[r²SCAN+U] Ce4Mn4O11 [Pm]: calculated minimum direct energy gap = 0.34 eV
[hybrid DFT (HSE06)] Y(NO3)3 [P21/c]: calculated minimum direct energy gap = 5.37 eV, calculated Eg (with SOC) = 5.37 eV
[DFT (r2SCAN)] rock-salt ScN [Fm-3m]: calculated minimum direct energy gap = 1.29 eV; vs experiment: smallest direct gap 2.1 eV (rock-salt)
[hybrid DFT (HSE06)] ZnIn2SnO6 [R3]: calculated minimum direct energy gap = 3.00 eV
[hybrid DFT (HSE06)] AgAlTeSe [Cc]: calculated minimum direct energy gap = 2.10 eV, calculated Eg (with SOC) = 1.99 eV
[hybrid DFT (HSE06)] SrGe(BO3)2 [R-3]: calculated minimum direct energy gap = 6.84 eV
[hybrid DFT (HSE06)] RbSm2Ag3Se5 [Cmcm] (remark: 4f levels left out): calculated minimum direct energy gap = 1.99 eV
[hybrid DFT (HSE06)] cubic spinel Cd2GeO4: calculated minimum direct energy gap = 2.33 eV
[hybrid DFT (HSE06)] CsNaCdS2 [I-4m2]: calculated minimum direct energy gap = 2.72 eV
[hybrid DFT (HSE06)] fluorite-type UN2: calculated minimum direct energy gap = 1.76 eV
[hybrid DFT (HSE06)] Sr3B2S6 [C2/c]: calculated minimum direct energy gap = 3.35 eV, calculated Eg (with SOC) = 3.30 eV
[hybrid DFT (HSE06)] cubic perovskite SrSiO3: calculated minimum direct energy gap = 5.41 eV
[r²SCANh] NaAlTiO4 [Pmc21]: calculated minimum direct energy gap = 3.64 eV, calculated density = 3.99 g/cm³, signed distance to the hull of all other phases (positive above) = 23 meV atom⁻¹
[HSEsol] BeSnSb2 [I-42d]: calculated minimum direct energy gap = 0.75 eV, calculated density = 5.67 g/cm³, signed distance to the hull of all other phases (positive above) = -28 meV atom⁻¹
[hybrid DFT (HSE06)] TiV2O6 [P42/mnm]: calculated minimum direct energy gap = 2.14 eV, calculated density = 4.59 g/cm³
[hybrid DFT (HSE06)] Zn3Te2S [P3m1]: calculated minimum direct energy gap = 1.37 eV
[hybrid DFT (HSE06)] KSi2N3 [Cmc21]: calculated minimum direct energy gap = 5.49 eV
[hybrid DFT (HSE06)] BiScTe3 [R3m]: calculated minimum direct energy gap = 1.44 eV
[hybrid DFT (HSE06)] CrP2O7 [P21]: calculated minimum direct energy gap = 2.15 eV, calculated density = 3.03 g/cm³, signed distance to the hull of all other phases (positive above) = 68 meV atom⁻¹
[hybrid DFT (HSE06)] SrCa(CO3)2 [Pmc21]: calculated minimum direct energy gap = 6.89 eV
[hybrid DFT (HSE06)] Cs2V5O13 [I4mm]: calculated minimum direct energy gap = 2.48 eV
[hybrid DFT (HSE06)] PrInTe2 [R-3m] (remark: 4f levels left out): calculated minimum direct energy gap = 1.14 eV
[HSEsol] CuAlTe2 [I-42d]: calculated minimum direct energy gap = 2.24 eV, calculated Eg (with SOC) = 2.02 eV, calculated density = 5.35 g/cm³, signed distance to the hull of all other phases (positive above) = -70 meV atom⁻¹; vs experiment: band gap 2.06 eV, band gap 2.06 eV (approximate), density 5.5 g/cm³ (chalcopyrite)
[hybrid DFT (HSE06)] α-TeO2: calculated minimum direct energy gap = 4.22 eV; vs experiment: smallest direct gap 3.79 eV (alpha-TeO2 (paratellurite), powder, diffuse reflectance spectroscopy)
[hybrid DFT (HSE06)] RbMgBr3 [P63/mmc]: calculated minimum direct energy gap = 5.23 eV
[hybrid DFT (HSE06)] Ba5Sb3H [I4/mcm]: calculated minimum direct energy gap = 1.51 eV
[hybrid DFT (HSE06)] BiNbO4 [Pnna]: calculated minimum direct energy gap = 4.47 eV; vs experiment: BiNbO4 (P-1): optical gap 3.36 eV (at an unstated temperature, by diffuse reflectance, on a polycrystal)
[hybrid DFT (HSE06)] SrCaPb [Pnma]: calculated minimum direct energy gap = 0.65 eV, calculated Eg (with SOC) = 0.43 eV
[hybrid DFT (HSE06)] Li2MgH4 [Pbam]: calculated minimum direct energy gap = 5.20 eV
[hybrid DFT (HSE06)] CaGaGeH [P3m1]: calculated minimum direct energy gap = 1.78 eV
[hybrid DFT (HSE06)] sulvanite Cu3VS4 [P-43m]: calculated minimum direct energy gap = 2.38 eV
[hybrid DFT (HSE06)] chalcopyrite CuAlS2: calculated minimum direct energy gap = 3.17 eV; vs experiment: band gap 3.55 eV (as the free exciton's energy, at 10 or 77 K, by photoluminescence, on a single crystal)